DFT results

Crystal & Space group & System & Theory & Remark & Result & expt. \\
\hline
tetragonal Pt$_{2}$Si & - & - & GGA-PBE & without LO-TO splitting & highest optical phonon frequency at Γ 322 1/cm & - \\
La$_{2}$ScAlO$_{6}$ & #148 & +0.5% uniaxial strain along [1-100] & PET-OMat-S (machine-learned potential) & - & strain energy 0.232 meV per atom; stress along the uniaxial loading direction (positive for tension) 1.172 GPa & - \\
BiAlS3 & P21/m & - & PET-OMat-S (machine-learned potential) & - & volume 24.0 Å³/atom & - \\
VNbO$_{4}$ & #60 & - & GGA-PBEsol & - & volume 10.6 Å³/atom & - \\
Cd4SeSTe2 & Pm & +2.4% biaxial strain in the (001) plane & HSE & - & calculated band gap E$_{g}$ 0.48 eV & - \\
Na3CuI4 & P-43m & - & GGA-PBE & - & low-frequency dielectric constant 5.0 & - \\
WMoN$_{2}$ & #25 & - & rev-vdW-DF2 & - & volume 10.2 Å³/atom & - \\
BiGe$_{2}$SbTe$_{5}$ & #156 & - & r2SCAN+rVV10 & doubtful: two programs disagree under rev-vdW-DF2 & c-axis lattice parameter 17.37 Å & - \\
Ga$_{4}$P$_{2}$SbAs & #8 & - & PBE0@PBE & - & calculated band gap E$_{g}$ 1.48 eV & - \\
BiScO$_{3}$ & #161 & -1.5% biaxial strain in the (0001) plane & HSE & - & calculated band gap E$_{g}$ 4.22 eV & - \\
TiVGa$_{5}$ & #26 & +1% biaxial strain in the (010) plane & TPSS & - & near-Fermi-level density of states (DOS, window half-width ≈ 0.4 eV) 0.496 states/eV per atom & - \\
ScGe$_{2}$SbTe$_{5}$ & #156 & - & LDA & - & average electron effective mass 0.32 m0 & - \\
NbO$_{2}$ & #141 & +3% uniaxial strain along [001], other dimensions held & MACE-MPA-0 (machine-learned potential) & - & strain energy 7.249 meV per atom; stress along the uniaxial loading direction (positive for tension) 6.175 GPa & - \\
CdZnSe$_{2}$ & #156 & - & r2SCAN+SOC & doubtful: it includes the strain energy of another functional's geometry & formation enthalpy -0.77 eV per atom & - \\
HfSSe & #10 & +1.5% biaxial strain in the (100) plane & PET-OMat-S+D3(BJ) (machine-learned potential) & without LO-TO splitting & highest optical phonon frequency at Γ 308 1/cm & - \\
SiGeO4 & I41md & -2% uniaxial strain along [001] & GGA-PBEsol & - & cell length a 6.141 Å; c-axis lattice parameter 5.456 Å; calculated density 5.317 g/cm^3; average nearest-neighbour interatomic distance 1.772 Å; shortest Ge–neighbor distance in the first coordination shell 1.850 Å; largest Ge–ligand distance in the first coordination shell 1.896 Å & - \\
Ni3Cu3Sn2 & R-3m & at 2.5 GPa & GGA-PBEsol & - & volume 12.9 Å³/atom & - \\
Sr3Ru2S7 & C2/m & - & GGA-PBEsol & - & calculated density 4.590 g/cm^3; average nearest-neighbour interatomic distance 2.486 Å; cell length a 6.170 Å; unit-cell parameter b 6.301 Å; c-axis lattice parameter 13.16 Å; cell angle beta (conventional cell) 102.9 degrees & - \\
In$_{2}$B$_{2}$N$_{3}$P & #156 & - & PET-OMat-S (machine-learned potential) & without LO-TO splitting & highest optical phonon frequency at Γ 1201 1/cm & - \\
SiO$_{2}$ & #180 & -1% biaxial strain in the (11-20) plane & non-SCC DFTB (tight binding) & - & volume 12.9 Å³/atom & unstrained SiO2 (P6222): volume = 13.23 Å³/atom (diffraction) \\
CdZnNbVO$_{7}$ & #1 & -3% biaxial strain in the (001) plane & GGA-PBE & doubtful & m$_{h}$* (harmonic average over directions) 2.529 m0 & - \\
PdTeSe & P3m1 & +3% biaxial strain in the (0001) plane & GGA-PBE & - & near-Fermi-level density of states (DOS, window half-width ≈ 0.2 eV) 0.451 states/eV per atom & - \\
BN & - & sheet, -1% biaxial strain in its plane & GGA-PBEsol & - & strain energy 6.423 meV per atom; mean normal membrane stress (tension positive) -3.778 N/m & - \\
Pt$_{3}$VO$_{4}$F$_{3}$ & #146 & - & r²SCAN & - & maximum spin magnetic moment on a single atom 0.000 μB & - \\
ScAlN$_{2}$ & #12 & -2% uniaxial strain along [001] & GGA-PBEsol & - & lowest zone-center optical phonon frequency (negative if imaginary) 226.2 1/cm; average electronic part of the relative permittivity 8.088 & - \\
InAlNSb & #115 & - & HSE & - & calculated band gap E$_{g}$ 0.00 eV & - \\
InGa$_{3}$Se$_{4}$ & #8 & +2.25% uniaxial strain along [100] & PBE+D3(BJ) & - & m$_{h}$* (harmonic average over directions) 0.217 m0; strain energy 0.986 meV per atom; stress along the uniaxial loading direction (positive for tension) 0.590 GPa & - \\
MnP-type NiSi & Pnma & - & GGA-PBEsol & - & cell length a 5.112 Å; unit-cell parameter b 3.356 Å; c-axis lattice parameter 5.503 Å; calculated density 6.106 g/cm^3; average nearest-neighbour interatomic distance 2.263 Å; shortest Si–neighbor distance in the first coordination shell 2.263 Å & a = 5.175, b = 3.332, c = 5.609 Å (diffraction, on the paper's own axes), density = 5.93 g/cm³ \\
cubic CsPbF$_{3}$ & #221 & - & GGA-PBE & - & calculated density 5.594 g/cm^3; average nearest-neighbour interatomic distance 2.655 Å; cell length a 4.903 Å; ⟨d⟩ from the F site to its 2 NNs 2.452 Å & density = 6 g/cm³, a = 4.803 Å (298 K, neutron powder diffraction) \\
Pb2CdSeTe2 & I4mm & +3% biaxial strain in the (001) plane & r²SCAN & - & volume 32.5 Å³/atom & - \\
cubic SrTiO$_{3}$ & - & -2% uniaxial strain along [001] & HSE & - & calculated min. direct gap 3.619 eV & unstrained SrTiO3 (cubic perovskite, Pm-3m): smallest direct gap = 3.77 eV (single crystal, 300 K, spectroscopic ellipsometry) \\
Ca$_{4}$ZrCr$_{3}$O$_{12}$ & #65 & - & PBE+U & - & total magnetic moment per atom 0.31 μ_B/atom & - \\